Computed values

Crystal, Space group, System, Method, Remark, Result, experiment
zinc-blende cadmium telluride, "F4̄3m, cubic", -, RPBE, -, C33 41.1 GPa; C44 17.5 GPa; C66 17.5 GPa, "C44 = 20.18 GPa (zinc blende, 298 K)"
scheelite-type lead molybdate, -, -, optB86b-vdW, -, compression modulus 74 GPa, "bulk modulus = 64 GPa (scheelite, 298 K, isothermal, K' fixed at 4, high-pressure X-ray diffraction)"
TlAsSe₂, "P2₁/c, monoclinic", -, PBE+D3, -, calculated VBM–CBM gap 0.77 eV, -
TiOCl (titanium(III) oxychloride), "Pmmn, orthorhombic", -, r²SCAN+rVV10, -, cell parameter a 3.357 Å; b lattice parameter 3.762 Å; unit-cell parameter c 8.010 Å, "a = 3.361, b = 3.786, c = 8.045 Å (diffraction, on the paper's own axes)"
double perovskite strontium yttrium tantalate, -, geometry optimized at the r²SCAN-D4 level, r2SCAN, "of the electrons alone, at long wavelengths", RI 2.01; refractive index anisotropy (Δn) 0.0103, -
CoNb2O6, Pbcn, -, HSEsol, -, low-frequency dielectric constant 22.6, "static permittivity = 20.5 (ceramic, microwave frequency)"
AuBe5-type ZrNi₅, -, -, MS2, -, magnetization M 0.30 μB per atom, -
B2 cobalt aluminide, "Pm3̄m, cubic", -, BEEF-vdW, -, V/N 11.7 A^3/atom, -
Y₂Mo₄O₁₅, "P2₁/c, monoclinic", -, PBE+D3, D3 may have made this false, V/N 15.9 A^3/atom, "volume = 15.79 Å³/atom (293 K, diffraction)"
MnB₄ (manganese tetraboride), "P2₁/c, monoclinic", -, revTPSS, -, formation energy -0.32 eV atom⁻¹, -
SnGeS₃, "P2₁/c, monoclinic", geometry optimized at the r²SCAN+rVV10 level, DD-r²SCANH with spin-orbit coupling, -, calculated direct band gap 2.57 eV, band gap = 2.23 eV
CsCl-type TmAu, Pm-3m, -, PBE+D3, -, formation energy -0.90 eV atom⁻¹, -
ZnMn₂O₄ (zinc manganite), "I4₁/amd, tetragonal", -, revTPSS, -, calculated VBM–CBM gap 0.89 eV, "band gap = 1.7 eV (spinel, p-type)"
PrPt₂, "Fd3̄m, cubic", -, AM05, -, cell parameter a 7.709 Å, a = 7.709 Å
orthorhombic SiS2, Ibam, -, optB88-vdW, -, V/N 24.5 A^3/atom, volume = 24.96 Å³/atom (diffraction)
Pb₅Ge₃O₁₁ (lead germanate), "P3, trigonal", -, B3LYP, -, cell parameter a 10.522 Å; unit-cell parameter c 11.021 Å, "a = 10.229, c = 10.663 Å (298 K, diffraction)"